Simulation summary

In the lab, AlAs (cubic, F-43m) at ambient pressure shows a = 5.662 Å and a density of 3.76 g/cm³ (300 K). According to PBEsol, AlAs (at p = 1.5 GPa) has a lattice constant a of 5.644 Å, a density of 3.765 g/cm³, a mean distance to the nearest neighbour of 2.444 Å, a shortest distance from As to its first shell of neighbours of 2.444 Å, a longest distance from As to its first shell of neighbours of 2.444 Å and a change in volume of -1.967 %.
At the LDA level, AgCdHgGaTe<sub>4</sub> [I-4] shows a shear modulus (Hill average) of 17.01 GPa, a Young's modulus (Hill average) of 45.78 GPa, a highest zone-centre vibration of the computed cell of 198.8 cm⁻¹, an energy of mixing from AgCd2GaTe4 and AgHg2GaTe4 in the I-42m structure of 0.671 meV/atom, a Poisson's ratio (Hill average) of 0.345 and a longitudinal speed of sound in a polycrystal of 3.305 km/s.
According to MACE-MPA-0 (machine-learned potential), ScRhSe [F-43m] has a formation energy of -0.99 eV per atom.
At the PET-MAD-S 1.6 (machine-learned potential) level, Fr2K3Cl5 [C2/m] (remark: without LO-TO splitting) shows a highest zone-center phonon of 169 cm⁻¹.
At the PET-OMat-S (machine-learned potential) level, CaReF<sub>6</sub> [R-3] (ε<sub>biax</sub> = +2% in the (11-20) plane, all other strains zero) shows an energy relative to the unstrained cell of 1.169 meV/atom and a mean in-plane stress, positive in tension of 0.555 GPa.
At the AK13 level, MgZnSeTe [Cc] shows a hole mass (harmonic mean over directions) of 0.624 m_e.
At the optPBE-vdW level, InGaS<sub>2</sub>Te [Cc] shows an energy of mixing from Ga2S2Te and In2S2Te in the I41md structure of 1.257 meV/atom.
According to r2SCAN+D3(BJ), KYSeS [C2/m] (remark: doubtful) has an electron effective mass of 0.70 electron masses.
According to HSE06, CsYIn<sub>2</sub>Br<sub>3</sub>Cl<sub>3</sub> [P1] has a volume of 40.1 Å³ per atom.
At the PET-MAD-S 1.6 (machine-learned potential) level, Zn<sub>2</sub>Si [Fm-3m] (ε<sub>biax</sub> = -2% in the (001) plane) shows a volume of 16.6 Å³ per atom.
At the r²SCAN level, CsKBr<sub>2</sub> [R-3m] (at p = 3 GPa) shows a lowest optical phonon at the zone centre (negative if imaginary) of 78.00 cm⁻¹.
At the r²SCAN level, MgSe [R3m] shows a lowest optical phonon at the zone centre (negative if imaginary) of 52.82 cm⁻¹, a mean lattice thermal conductivity at 300 K of 21.58 W/(m K), a lattice thermal conductivity across the c axis at 300 K of 21.89 W/(m K), a lattice thermal conductivity along the c axis at 300 K of 20.96 W/(m K) and a mean lattice thermal conductivity at 300 K with a single isotope of each element of 23.84 W/(m K).
According to PBEsol, L21 MnFe<sub>2</sub>Ge has a formation energy of -0.17 eV per atom.
At the HSE06 level, RbNaTe [P4/nmm] shows a calculated smallest direct gap of 2.774 eV.
According to MS1, Cs3RbCl4 [Cmmm] has an electron effective mass of 0.45 electron masses.
At the PBEsol level, YRhPO [P4/nmm] shows a bulk modulus of 120 GPa.
According to HISS, Ni<sub>2</sub>Co<sub>3</sub>Pd [P-6m2] (ε<sub>biax</sub> = -0.5% in the (11-20) plane) (remark: doubtful: the run may have ended in a false, metastable or unconverged electronic or spin state) has a magnetic moment of 1.32 μB per atom.
At the PET-OMat-S (machine-learned potential) level, CaScNi2As2 [P-3m1] shows a shear modulus (Hill average) of 28.17 GPa, a Young's modulus (Hill average) of 74.81 GPa, an elastic constant C11 of 176.8 GPa, an elastic constant C12 of 73.24 GPa, an elastic constant C13 of 76.20 GPa and an elastic constant C33 of 58.73 GPa.
According to r²SCAN, Sr<sub>2</sub>NCl [R-3m] has a formation energy of -1.69 eV per atom.
When LaZn (Pm-3m) is measured, the volume is 26.37 Å³/atom (diffraction). According to r²SCAN, LaZn [Pm-3m] has a volume of 26.5 Å³ per atom.
At the MGGAC level, SrInF6 [Fm-3m] shows a density of states within about 0.2 eV of the Fermi level of 2.274 states/eV per atom.
According to r²SCAN, VCoGe [P6<sub>3</sub>/mmc] (ε<sub>biax</sub> = -1.6% in the (0001) plane) (remark: without LO-TO splitting) has a highest zone-center phonon of 323 cm⁻¹.
At the PBEsol level, Cu<sub>3</sub>NiAl<sub>8</sub> [Pm-3m] (keeping the NiPt<sub>3</sub>Al<sub>8</sub> lattice) (remark: doubtful) shows a density of states within about 0.4 eV of the Fermi level of 0.306 states/eV per atom.
According to HSE06, Ge<sub>2</sub>ZrTiO<sub>8</sub> [Imm2] has a density of 5.474 g/cm³, a mean distance to the nearest neighbour of 1.899 Å, a lattice constant a of 6.381 Å, a lattice constant b of 6.506 Å, a lattice constant c of 6.026 Å and a mean distance from the Ge site to its 6 nearest neighbours of 1.915 Å.
In the lab, unstrained ZnS (F-43m) shows a thermal conductivity of 27 W/(m K) (m-ZnS grade). In the lab, unstrained ZnS (wurtzite, P63mc) shows a thermal conductivity of 27 W/(m K) (in the basal plane). At the PET-OMat-S (machine-learned potential) level, 4H-ZnS [P6<sub>3</sub>mc] (ε<sub>biax</sub> = +2.4% in the (0001) plane) shows a mean lattice thermal conductivity at 300 K of 17.72 W/(m K), a lattice thermal conductivity across the c axis at 300 K of 17.97 W/(m K), a lattice thermal conductivity along the c axis at 300 K of 17.23 W/(m K) and a mean lattice thermal conductivity at 300 K with a single isotope of each element of 18.51 W/(m K).
According to PBEsol, HfZrMn<sub>4</sub> [F-43m] (uniaxial strain ∥ [110]: -0.5%) has a volume of 13.7 Å³ per atom.
Measurements on LaNbO4 (C2/c) find a volume of 13.95 Å³/atom (diffraction). At the LDA level, LaNbO4 [Cmc21] shows a volume of 13.3 Å³ per atom.
Experiment gives CaMn2Ge2 (I4/mmm) an ordered moment of 2.67 μB (for Mn, 2 K, neutron powder diffraction). According to r²SCAN, CaMn<sub>2</sub>Ge<sub>2</sub> [Fmmm] has a density of states within about 0.4 eV of the Fermi level of 0.442 states/eV per atom, a spin polarisation near the Fermi level of -6.85 % and a largest spin moment on one atom of 3.912 μB.
According to r²SCAN, AgNaCu<sub>2</sub>Se<sub>2</sub> [P-3m1] has a density of states within about 0.2 eV of the Fermi level of 0.038 states/eV per atom.
According to PBEsol, K<sub>3</sub>SbTe<sub>3</sub> [R3m] (remark: without LO-TO splitting) has a highest zone-center phonon of 165 cm⁻¹.
According to r²SCAN, YZrZn4 [F-43m] (on the lattice of YZrAl4) has a density of states within about 0.2 eV of the Fermi level of 1.190 states/eV per atom.
At the PBEsol level, CdHg4Zn3S8 [R3m] shows a formation energy of -0.46 eV per atom.